Computed values

crystal  symmetry  case  method  remark  result  expt.
Hf4PdHg  P4/mmm  -  BLYP  -  volume 22 Å³ per atom  -
zirconium germanate (ZrGeO<sub>4</sub>)  Pmn2<sub>1</sub>, orthorhombic  -  r²SCAN+D3(BJ)  -  mean electron mass 0.43 electron masses  -
Be<sub>2</sub>ZnCdTe<sub>4</sub>  Pm, monoclinic  -  optPBE-vdW  -  elastic Debye temperature 235.4 K  -
SrKTlO<sub>2</sub>  C2/m, monoclinic  -  vdW-DF-C09  -  mean electron mass 0.59 electron masses  -
Zr<sub>2</sub>S  P6<sub>3</sub>/mmc, hexagonal  -0.75% [0001] uniaxial strain  HSE  -  volume 20 Å³ per atom  -
WRu<sub>2</sub>Zn  Fm-3m, cubic  at 10 GPa  LAK  -  volume 14 Å³ per atom  -
CoNiGeSi<sub>3</sub>  R3m, rhombohedral  +0.8% [0001] uniaxial strain  GGA-PBEsol  -  density of states within about 0.2 eV of the Fermi level 0.200 states/eV per atom; energy relative to the unstrained cell 0.474 meV/atom; uniaxial stress, positive in tension 1.703 GPa  -
K<sub>4</sub>CdP<sub>2</sub>  R-3m, rhombohedral  -  HSE06@PBE  -  calculated smallest direct gap 1.624 eV  -
GaAlN<sub>2</sub>  P4/nmm, tetragonal  -  HSE  -  calculated band gap 3.4 eV  -
B<sub>2</sub>NP  P-4m2, tetragonal  +2% [001] uniaxial strain  HSE  -  calculated smallest direct gap 1.528 eV  -
Pb3ZnSeTe3  Cm  -  HSEsol  doubtful: the k-points may have missed a band edge, or a crossing of bands  calculated band gap 0.9 eV  -
Sr2Au3Si  Pmm2  -  HSE  -  calculated band gap 0.0 eV  -
In<sub>2</sub>Ga<sub>2</sub>STe<sub>3</sub>  P3m1, trigonal  biaxially strained by -1.5% in the (0001) plane  TASK  -  calculated band gap 1.5 eV  -
CdGa<sub>4</sub>Bi<sub>4</sub>Te  R3m, rhombohedral  biaxially strained by +3% in the (11-20) plane  GGA-PBEsol  -  energy relative to the unstrained cell 12.66 meV/atom; mean in-plane stress, positive in tension 1.996 GPa  -
Cs<sub>2</sub>Na<sub>2</sub>CdP<sub>2</sub>  R-3m, rhombohedral  -  GGA-PBEsol  -  energy of formation -0.3 eV per atom  -
In<sub>2</sub>NAs  R3m, rhombohedral  -  GGA-PBEsol  -  resistivity times mean free path, ρλ (in the basal plane) 41.12 10⁻¹⁶ Ω m²; resistivity times mean free path, ρλ (along c) 85.33 10⁻¹⁶ Ω m²  -
fcc Ir  Fm-3m  +1.6% biaxial strain in the (111) plane, other dimensions held  HSEsol  -  calculated band gap 0.0 eV  unstrained Ir (fcc, Fm-3m): band gap 0 eV (a metal, no gap)
Pt<sub>3</sub>Ni<sub>2</sub>Au  P4/mmm, tetragonal  -  SevenNet-0 (machine-learned potential)  without LO-TO splitting  top optical phonon 221 cm⁻¹  -
Ca<sub>2</sub>Pd<sub>2</sub>Sn  Immm, orthorhombic  -  r²SCAN  -  energy of formation -0.8 eV per atom  -
Ta<sub>2</sub>SiP<sub>3</sub>  P-4m2, tetragonal  -  GGA-PBEsol  -  lowest optical phonon at the zone centre (negative if imaginary) 112.3 cm⁻¹; resistivity from phonons at 300 K (in the basal plane) 29.07 μΩ cm; electrons' mean free path at 300 K 6.271 nm  -
Cd<sub>2</sub>SnSiAs<sub>4</sub>  I-42m, tetragonal  +2.4% [100] uniaxial strain  r²SCAN  without LO-TO splitting  top optical phonon 385 cm⁻¹  -
TiHfZn<sub>4</sub>  F-43m, cubic  -  PBEsol+DMFT  -  largest lasting moment of a d shell in the paramagnet 1.065 μB; largest instantaneous moment of a d shell 1.946 μB; mass enhancement of the quasiparticles 1.648  -
Cd<sub>2</sub>GaPN<sub>4</sub>  Pmn2<sub>1</sub>, orthorhombic  using the Cd<sub>2</sub>InPN<sub>4</sub> cell parameters  r²SCAN  -  mean distance to the nearest neighbour 1.872 Å; mean distance from the Ga site to its 4 nearest neighbours 2.030 Å  -
SrCuNiZn<sub>2</sub>  Cmcm, orthorhombic  -  MACE-MPA-0 (machine-learned potential)  without LO-TO splitting  top optical phonon 183 cm⁻¹  -
y-yttrium disilicate  -  -  GGA-PBEsol  -  mean electronic relative permittivity 3.343; long-wavelength refractive index (mean over directions) 1.828  Y2Si2O7 (phase not stated): refractive index 1.731 (at 589 nm, least principal value)
ZrTa<sub>3</sub>Si<sub>4</sub>Te<sub>4</sub>  I4mm, tetragonal  biaxially strained by +2.4% in the (001) plane  GAM  -  density of states within about 0.4 eV of the Fermi level 0.401 states/eV per atom  -
Cd<sub>2</sub>Al<sub>2</sub>S<sub>2</sub>Se<sub>3</sub>  P-3m1, trigonal  -  PET-MAD-S 1.6+D3(BJ) (machine-learned potential)  -  elastic constant C44 14.47 GPa; Poisson's ratio (Hill average) 0.293  -
Ta<sub>2</sub>NbWSe<sub>6</sub>  R3, rhombohedral  -  TM  -  density of states within about 0.2 eV of the Fermi level 0.655 states/eV per atom  -
tetragonal SiS2  I-42d  +1% uniaxial strain along [100], other dimensions held  PET-OMat-S (machine-learned potential)  without LO-TO splitting  top optical phonon 527 cm⁻¹  unstrained SiS2 (bulk chain structure of edge-sharing tetrahedra, Ibam): highest zone-centre phonon 630 cm⁻¹ (Raman)
CaBiSe3  C2/m  -  DFT-LDA  -  energy of formation -0.9 eV per atom  -
Ru2Si  Fm-3m  -  rev-vdW-DF2  -  density of states within about 0.2 eV of the Fermi level 1.132 states/eV per atom; mean Fermi velocity 4.897 10⁵ m/s  -
InBi  P4/nmm  +1.6% biaxial strain in the (001) plane  GGA-PBEsol  -  lowest optical phonon at the zone centre (negative if imaginary) 37.37 cm⁻¹  -